First-principles data

## GaLiC in F$\bar{4}$3m
r²SCAN results
computed min. direct gap: 2.152 eV

## Ti$_2$SnTe$_6$ in P$\bar{3}$1m
rVV10 results
remark: without LO-TO splitting
top zone-centre optical mode: 224 1/cm

## NaGeSb in P3m1
WC results
average volume per atom: 27.9 Å³/atom

## In2Ga2BN5 in I-4m2
HSE06 results
computed electronic band gap: 1.92 eV

## VMn2Ga in P4/mmm
r²SCAN results
remark: doubtful
lattice constant a: 4.236 angstrom
lattice parameter c: 3.088 angstrom
density: 6.909 g/cm3
average nearest-neighbour interatomic distance: 2.621 angstrom
average distance from V to its 14 nearest neighbors: 2.795 angstrom

## L21 Co$_2$MnSi, +4.5% biaxial strain in the (110) plane
WC results
net magnetization: 1.25 μB/atom
measured: unstrained Co2MnSi (L2_1 full Heusler, Fm-3m): saturation moment per atom = 1.248 μB (100 K, SQUID magnetometry)

## magnesium sulfide in P4$_2$/mnm
mBEEF results
average volume per atom: 23.5 Å³/atom
measured: MgS (Fm-3m): volume = 17.61 Å³/atom (diffraction)

## YGaSe3 in R3m
r²SCAN+D3(BJ) results
ΔE$_f$: -1.40 eV per atom

## Al2BAs3 in P3m1, +1% uniaxial strain along [0001]
r²SCAN results
min. optical phonon freq. at Γ (imag. as negative): 71.50 1/cm
mean phonon thermal conductivity κ$_{ph}$ at a temperature of 300 K: 35.98 W/m·K
phonon thermal conductivity κ$_{ph}$ in the plane normal to c at 300 K: 38.18 W/m·K
κ$_L$ along the c axis at 300 K: 31.58 W/m·K
direction-averaged lattice contribution to the thermal conductivity at 300 K with every element isotopically pure: 36.16 W/m·K

## Ti$_4$CN$_2$ in I$\bar{4}$m2
GGA-PBEsol results
remark: without LO-TO splitting
top zone-centre optical mode: 676 1/cm

## Al$_4$CuPdSc$_2$ in Amm2
PET-MAD-S 1.6 (machine-learned potential) results
remark: without LO-TO splitting
top zone-centre optical mode: 371 1/cm

## SnInAlSrO$_6$ in R3
GGA-PBEsol results
static dielectric constant κ: 9.7